DFT (PBEsol) gives ordered Sn0.5Si0.5O2 (#149) (+1.5% biaxial strain in the (0001) plane) a computed minimum direct band gap of 2.004 eV.
r2SCAN+D3(BJ) predicts that ZrSn3S5Te3 (P3m1) (at 0.5 GPa) has a volumetric change of -1.736 %.
r2SCAN+rVV10 predicts that Sb2Sc2Se3Te3 (#160) (-1.5% biaxial strain in the (0001) plane, other dimensions held) has a computed bandgap of 0.4 eV.
HSE06 hybrid DFT gives NiCoCr4B4 (#47) a computed bandgap of 0.0 eV.
HSE06 hybrid DFT gives IrRe3 (#221) (-2% biaxial strain in the (001) plane) an atomic volume of 14 Å³ per atom.
LDA+U predicts that Zr2BiKO6 (#146) has an atomic volume of 14 Å³ per atom.
TASK gives PbO2 (#62) (+1.5% biaxial strain in the (010) plane) (remark: doubtful: the gap is so narrow that the bands may be crossed or inverted) a computed minimum direct band gap of 0.329 eV.
PET-MAD-S 1.6+D3(BJ) (machine-learned potential) predicts that C4H10Cl2N10Zn (C2/c) (+1.2% biaxial strain in the (001) plane) has an atomic volume of 11 Å³ per atom. As measured, unstrained C4H10Cl2N10Zn (C2/c) has a volume of 11.06 Å³/atom (120 K, diffraction).
DD-RSH-CAM gives NaAuC2 (P4/mmm) (+2% biaxial strain in the (001) plane, other dimensions held) a computed bandgap of 3.1 eV.
r2SCAN meta-GGA predicts that Cu2SnTe3 (Cc) (P1 order) has a formation energy per atom of -0.2 eV per atom. When Cu2SnTe3 (phase not stated) is measured, the formation enthalpy is -0.205 eV/atom (298 K, EMF).
EAM (force field) predicts that PtCo (#164) has a compression modulus of 230 GPa.
WC predicts that LaAgZn2 (Fm-3m) has a computed bandgap of 0.0 eV.
PET-OMAD-S (machine-learned potential) gives InZnSiN3 (#9) (remark: without LO-TO splitting) a top zone-centre optical mode of 855 cm-1.
DFT (PBEsol) gives Al4NiCo5Nb2 (#139) a compression modulus of 202 GPa.
evGW0@r2SCAN predicts that CdK4Cl6 (#167) (-1.5% biaxial strain in the (0001) plane) has a computed bandgap of 7.2 eV.
r2SCAN+SOC predicts that beta-TaNO (P21/c) (at 5 GPa) has an effective mass of electrons of 0.86 m0.